Ca3Rh4Sn13 (Pm-3n): theory against experiment

C11
- experiment: 139.1 GPa (ternary stannide, 200 K)
- calculated, r2SCAN: 138 GPa

Band gap
- experiment: 0 eV (ternary stannide, a metal, no gap)
- calculated, r2SCAN: 0.00 eV

C12
- experiment: 73.3 GPa (ternary stannide, 200 K)
- calculated, r2SCAN: 50.5 GPa

C44
- experiment: 18.6 GPa (ternary stannide, 200 K)
- calculated, r2SCAN: 22.3 GPa

Debye temperature
- experiment: 213 K (polycrystal, calorimetric, T³ term of low-temperature specific heat)
- calculated, r2SCAN: 233 K